Computed values

Task: estimate the MACE-MPA-0 (machine-learned potential) result for HfCrCN (space group P4/mmm, #123).
Answer: bulk modulus B_0 242 GPa

Task: estimate the DFT (PBEsol) result for ordered Hf0.5Zr0.5O2 (space group P-4m2, #115).
Answer: E_f -3.56 eV per atom

Q: What does DFT (PBE) give for FeSm2B4 (space group Ibam, #72)?
A: The E_f is 0.06 eV per atom.

Task: estimate the DFT (PBEsol) result for clausthalite (lead(II) selenide).
Answer: calculated density 8.387 g cm⁻³, mean nearest-neighbour (NN) spacing 3.048 Å, a 6.097 Å and mean distance d_avg of the 6 nearest atoms from the Pb site 3.048 Å
As measured, it has a density of 8.15 g/cm³ (300 K) and a = 6.124 Å.

Task: estimate the PET-OMat-S (machine-learned potential) result for InC6 (space group P6/mmm, #191) (remark: without LO-TO splitting).
Answer: ω_max(Γ) 1546 cm-1

Task: estimate the PBE+U result for Fe3Gd2Si6 (space group Cmmm, #65).
Answer: calculated E_g sampled on the k-grid (possibly larger than the full-zone gap, set to 0 when less than 0.1 eV) 0.00 eV

Task: estimate the DFT (PBE) result for VNb5Ta2N8 (space group P3m1, #156) (pressure: 9 GPa).
Answer: volume 12.4 Å³ per atom

Q: What does PBE+D4 give for TlAuP2 (space group R3m)?
A: The lowest optical phonon frequency at Γ (imaginary shown as negative) is 28.40 cm-1.

Q: What does DFT (PBE) give for B2NP (space group Cm, #8)?
A: The volume is 9.8 Å³ per atom.

Q: What does MACE-MPA-0 (machine-learned potential) give for BaCoFeAs2 (space group I-4m2)?
A: The G_H is 33.93 GPa, the isotropic Young's modulus in the Voigt–Reuss–Hill (VRH) scheme is 90.14 GPa, the elastic constant C11 is 143.1 GPa, the elastic constant C12 is 48.76 GPa, the elastic constant C13 is 76.17 GPa and the elastic constant C33 is 101.4 GPa.

Task: estimate the PBE+D2 result for a sheet of H2MnO2 (+1% biaxial strain in its plane).
Answer: electron affinity (EA) 1.86 eV

Q: What does MEAM (force field) give for MgCa (space group R-3m, #166) (C2/m-ordered)?
A: The volume is 31.9 Å³ per atom.

Task: estimate the HSE06@PBE result for cubic BaZrO3 (space group Pm-3m) (+1% uniaxial strain along [111]).
Answer: calculated electronic band gap 4.92 eV
When unstrained BaZrO3 (perovskite, Pm-3m) is measured, the band gap is 5.0 eV (powder, optical spectroscopy).

Q: What does AM05 give for a 2D sheet of BiSb3Te6?
A: The electron affinity (EA) is 4.19 eV.

Task: estimate the TPSS result for Li2TaNbO6 (space group R-3) (+0.8% biaxial strain in the (0001) plane).
Answer: CBM effective mass 0.61 mₑ

Task: estimate the PET-MAD-S 1.6 (machine-learned potential) result for VTa3Se10 (space group Amm2, #38).
Answer: volume 31.8 Å³ per atom